DFT results

At the GGA-PBEsol level, the Hf3Se (010) surface (space group Cmcm) (10.2 Å thick film) shows a computed E_gap of 0.00 eV. According to GGA-PBEsol, the Sr3Cu2In4 (110) surface (space group C2/m) (4.3 Å thick film) has a computed E_gap of 0.00 eV. According to r2SCAN+SOC, the (10-10) surface of La2Zn3Al6 (space group P-62m) (13.4 Å film) has a computed E_gap of 0.00 eV. At the optB88-vdW level, the ZrSnS4 (110) surface (space group Imma) (10.3 Å thick film) shows a computed E_gap of 0.92 eV. According to GW (G0W0 from r2SCAN), YWN3 (space group Ama2) has a computed E_gap of 2.48 eV. According to HSE06 hybrid DFT, the BaIrPtGa2 (100) surface (space group P4/nmm) (8.7 Å thick film) has a computed E_gap of 0.00 eV. At the r2SCAN meta-GGA level, the (100) surface of Cr2MnZnF8 (space group C2/m) (10.2 Å film) (remark: not the ground state) shows a computed E_gap of 0.00 eV. According to HSE06 hybrid DFT, the (001) surface of TaNb4 (space group I4/m) (6.5 Å film) has a computed E_gap of 0.00 eV. At the r2SCAN+D3(BJ)-ATM level, the YScAsTe (11-20) surface (space group R3m) (4.0 Å thick film) shows a computed E_gap of 0.00 eV. At the PBEsol+D3(BJ) level, the ordered Hg0.8Zn0.2Se0.8Te0.2 (100) surface (space group Imm2) (8.6 Å thick film) shows a computed E_gap of 0.89 eV. At the r2SCAN meta-GGA level, Mn2Fe10CoNi (space group Amm2) shows a computed E_gap of 0.00 eV. At the HSE06 hybrid DFT level, Hf2Fe2IrRhAl2 (space group P-4m2) shows a computed E_gap of 1.09 eV. According to HSEsol, the SrSbAsO6 (11-20) surface (space group P312) (7.7 Å thick film) has a computed E_gap of 4.02 eV. According to HSE06 hybrid DFT, Mg4MnPd5 (space group P4/mmm) (remark: not the ground state) has a computed E_gap of 0.00 eV. According to HSEsol, CaF2 (space group Fm-3m) has a computed E_gap of 9.21 eV. In the lab, CaF2 (Fm-3m) shows a band gap of 12.6 eV. At the r2SCAN meta-GGA level, a (0001) surface slab of Li (thickness of about 15 Å, with substitution of the outermost Li by Mg) shows a computed E_gap of 0.00 eV. According to GGA-PBEsol, the Fe4Co (0001) surface (space group P-3m1) (19.2 Å thick film) has a computed E_gap of 0.00 eV. According to HSE06 hybrid DFT, the (11-20) surface of CdHgTe2 (space group P3m1) (9.2 Å film) has a computed E_gap of 1.85 eV. At the GGA-PBEsol level, TaW4Mo (space group P21/m) shows a computed E_gap of 0.00 eV. At the rVV10 level, a sheet of HfZrS4 (space group C2/m) (1 layer) shows a computed E_gap of 1.23 eV. According to GGA-PBEsol, the (100) surface of LaCu2P2 (space group I4/mmm) (7.7 Å film) has a computed E_gap of 0.00 eV. At the HSE06 hybrid DFT level, an isolated sheet of ordered W0.5Mo0.5O3 (space group Pm) (1-layer slab) shows a computed E_gap of 2.45 eV. According to HISS, the ZrGa2Al (100) surface (space group I-4m2) (7.7 Å thick film) has a computed E_gap of 0.00 eV. According to HSE06 hybrid DFT, the PbHfO3 (11-20) surface (space group R-3) (11.0 Å thick film) has a computed E_gap of 4.54 eV. As measured, bulk PbHfO3 (perovskite, Pbam) has a band gap of 3.4 eV (optical measurement). At the HSE06 hybrid DFT level, the Ba2NiF6 (10-10) surface (space group P-3m1) (9.9 Å thick film) shows a computed E_gap of 5.43 eV. According to DFT-LDA, the Y2Sb (100) surface (space group P4/nmm) (4.4 Å thick film) has a computed E_gap of 0.00 eV. At the HSE03 level, Ge9C (space group Cm) shows a computed E_gap of 0.00 eV. According to HSE06 hybrid DFT, Cd3Pb5Sn2Se4Te6 (space group C2) has a computed E_gap of 0.51 eV. According to RS-DDH, Sr4AsPClBr (space group P2/m) has a computed E_gap of 2.41 eV. At the HSE06 hybrid DFT level, the CaPd2SiP (100) surface (space group I4mm) (8.2 Å thick film) shows a computed E_gap of 0.00 eV. At the HISS level, a (100) surface slab of SrAu4ZnIn (roughly 7 angstroms thick) shows a computed E_gap of 0.00 eV. According to HISS, the TlHBr2 (100) surface (space group I4/mcm) (3.7 Å thick film) has a computed E_gap of 4.29 eV.